| formula | symmetry | functional | mean atomic volume [Å3/atom] | experiment |
|---|---|---|---|---|
| BaCa3(CO3)4 | R32 | DFT (r2SCAN) | 13.5 | - |
| C14H16MgN2O12 | P-1 | r2SCAN+rVV10 | 9.2 | volume = 9.75 Å³/atom (200 K, diffraction) |
| Co2PdTe4 | Fd-3m | DFT (r2SCAN) | 22.3 | - |
| Ti2FeRu | P4/mmm | DFT (r2SCAN) | 13.7 | - |